Calculated properties

tetragonal AlHg₂LiSe₄ (space group I4̄)
functional: PBEsol
lowest optical phonon at the zone centre (negative if imaginary): 28.51 cm⁻¹

hexagonal diamond Si (space group P63/mmc), +0.75% shear strain between [11-20] and [0001]
functional: Stillinger-Weber (force field)
energy relative to the unstrained cell: 0.154 meV/atom
shear stress: 0.329 GPa

monoclinic Mo₂As₃ (space group C2/m), -2% [001] uniaxial strain
functional: r2SCAN
calculated band gap: 0.0 eV

Mn2STe (space group I-42d)
functional: TASK
remark: not the ground state
net magnetic moment: 2.5 μB/atom

tetragonal Pd₉Fe₂Mg (space group I4/mmm), I4/mmm chemical order, 56% hetero-pairs
functional: r2SCAN
volume: 15 Å³/atom

cubic SnNi₃ (space group Fm3̄m)
functional: OFR2
density of states within about 0.2 eV of the Fermi level: 0.696 states/eV per atom
mean Fermi velocity: 4.680 10⁵ m/s

orthorhombic In₂La (space group Cmmm)
functional: GAM
remark: doubtful: it relaxed to a cell whose proportions differ from the given one's by over 8%
density of states within about 0.4 eV of the Fermi level: 0.873 states/eV per atom

Cd3PtGa3Ge2 (space group P-62m), at 3 GPa
functional: r2SCAN
change in volume: -3.367 %

trigonal HfLi₂F₆ (space group P3̄1m)
functional: HISS+SOC
volume: 11 Å³/atom
observed: volume = 11.06 Å³/atom (293 K, diffraction)

AgAuCu3In (space group P3m1)
functional: PBEsol
volume: 15 Å³/atom

double perovskite NbAlSr₂O₆, +3.6% [111] uniaxial strain
functional: HSE06
volume: 12 Å³/atom

In3Ga5P7Sb (space group Pm)
functional: PET-OMat-S (machine-learned potential)
shear modulus (Hill average): 33.83 GPa
Young's modulus (Hill average): 85.52 GPa
Poisson's ratio (Hill average): 0.264
Vickers hardness (empirical estimate): 5.108 GPa
longitudinal speed of sound in a polycrystal: 4.855 km/s
transverse speed of sound in a polycrystal: 2.749 km/s

tetragonal La₂Na₂SbCl₅ (space group I4/mmm), pressure: 1 GPa
functional: vdW-DF-C09
volume: 31 Å³/atom

tetragonal In₃AgHf₄ (space group I4/mmm)
functional: PBEsol
density of states within about 0.2 eV of the Fermi level: 0.752 states/eV per atom

Ca3CdO (space group Pm-3m)
functional: PBEsol
density of states within about 0.2 eV of the Fermi level: 0.624 states/eV per atom
elastic constant C44: 43.72 GPa

Cs2Ge2Se5 (space group P21/c)
functional: HISS
calculated smallest direct gap: 3.346 eV

tetragonal Cu₃Au₅ (space group I4mm)
functional: EV93
density of states within about 0.2 eV of the Fermi level: 0.269 states/eV per atom

cubic Ca₃GeO₅ (space group P4̄3m)
functional: PBEsol
lowest optical phonon at the zone centre (negative if imaginary): 152.4 cm⁻¹
mean electronic relative permittivity: 3.609
long-wavelength refractive index (mean over directions): 1.900
birefringence (extraordinary less ordinary index): 0.000

monoclinic C₂H₆Hg₂O₆Te₂ (space group C2/c), pressure: 6 GPa
functional: r²SCAN+D3(BJ)
calculated smallest direct gap: 2.131 eV

NbSn2PtS8 (space group P2/m)
functional: vdW-DF2
remark: doubtful: it includes the strain energy of another functional's geometry
formation energy: -0.5 eV/atom

tetragonal Zr₂Si (space group I4/mcm)
functional: PBEsol
formation energy: -0.8 eV/atom
observed: formation enthalpy = -210 kJ/mol (298 K)

tetragonal AgCaTe₂ (space group P4/mmm)
functional: TPSS
volume: 29 Å³/atom

monoclinic ZrS₂ (space group P2₁/m), computed with the lattice of CmS2
functional: PBEsol
mean distance to the nearest neighbour: 2.727 Å
mean distance from the Zr site to its 9 nearest neighbours: 2.829 Å

cubic GeZrO₃ (space group Pm3̄m)
functional: HSE06+BSE
reflectance at 589 nm: 26.01 %
refractive index at 589 nm: 3.081